Computed values

With PBE+D3(BJ), we obtain for ScB7N8 in P-6m2 a density of states within about 0.4 eV of the Fermi level of 0.091 states/eV per atom. Calculations on cubic F2Pb in #225 (+1.5% [110]/[001] shear strain) with DFT (PBE) yield a mean distance to the nearest neighbour of 2.587 Å, a shortest distance from F to its first shell of neighbours of 2.587 Å and a longest distance from F to its first shell of neighbours of 2.610 Å. With PET-OMAD-S (machine-learned potential), we obtain for Cs2ClBr in P4mm (-1.5% biaxial strain in the (001) plane) an energy relative to the unstrained cell of 1.906 meV/atom and a mean in-plane stress, positive in tension of -0.577 GPa. Measurements on unstrained LiAlO2 (P41212) find a volume of 10.43 Å³/atom (345 K, diffraction). With rigid-ion Morse (force field), we obtain for alpha-LiAlO2 in R-3m (+1.5% biaxial strain in the (0001) plane) a volume of 8.1 Å³/atom. Measurements on unstrained AlN (Fm-3m) find a bulk modulus of 304 GPa (shock compression equation of state). Calculations on AlN in Fm-3m (on the lattice of TiN) with DFT (LDA) yield a bulk modulus of 159 GPa. Calculations on cubic Au3Ge in #225 (pressurized to 15 GPa) with DFT (PBEsol) yield a density of states within about 0.2 eV of the Fermi level of 0.160 states/eV per atom, a mean Fermi velocity of 13.05 10⁵ m/s, an elastic constant C11 of 217.0 GPa, an elastic constant C12 of 218.7 GPa and an elastic constant C44 of 46.19 GPa. With DFT (PBEsol), we obtain for Co4NiSi10 in Immm (at 2 GPa) a volume of 12.4 Å³/atom. Calculations on tetragonal Co3FeMnNi3 in #115 with DFT (PBEsol) yield a volume of 10.6 Å³/atom.